First-principles data

According to LDA, TiZrBa₂Se₆ (Pmm2, No. 25) (3 GPa) has a volume of 25.0 Å³/atom.
In experiments on unstrained TiSe2O6 (P21/c), the volume is 13.75 Å³/atom (diffraction). At the PBE level, TiSe₂O₆ (P2₁/c, No. 14) (under biaxial strain of -1.5% in the (100) plane) shows a volume of 14.8 Å³/atom.
At the PET-OMAD-S (machine-learned potential) level, AgLaO₂ (R3̄m, No. 166) (5 GPa) (remark: doubtful: it relaxed to a cell whose proportions differ from the given one's by over 8%) shows a volume of 18.0 Å³/atom.
At the PBEsol level, PrZnPO (R-3m) shows a volume of 16.9 Å³/atom.
As measured, LaS (Fm-3m) has a volume of 24.24 Å³/atom (diffraction). At the PBE+D3 level, rock-salt LaS (Fm-3m) shows a volume of 25.0 Å³/atom.
According to EAM (force field), Cu3Al (Pmmn) (remark: doubtful: it relaxed to a cell whose proportions differ from the given one's by over 8%) has a volume of 11.7 Å³/atom.
According to PBE, Sn4Si3C (Pm) has a volume of 22.5 Å³/atom.
At the MACE-MPA-0 (machine-learned potential) level, NiFe₇ (Cmmm, No. 65) shows a volume of 11.8 Å³/atom.
According to r2SCAN+D3(BJ), TaSTe (P6̄m2, No. 187) has a volume of 22.8 Å³/atom.
At the MACE-MPA-0 (machine-learned potential) level, La3Ti2N3O4 (I-4m2) shows a volume of 13.5 Å³/atom.
According to MACE-MPA-0 (machine-learned potential), Ga₃SbN₄ (Cm, No. 8) has a volume of 13.4 Å³/atom.
Experimentally, unstrained AgAuF4 (I4/mcm) has a volume of 15.12 Å³/atom (diffraction). According to PET-OMat-S+D3(BJ) (machine-learned potential), AgAuF4 (I4/mcm) (-2% biaxial strain in the (001) plane) has a volume of 14.8 Å³/atom.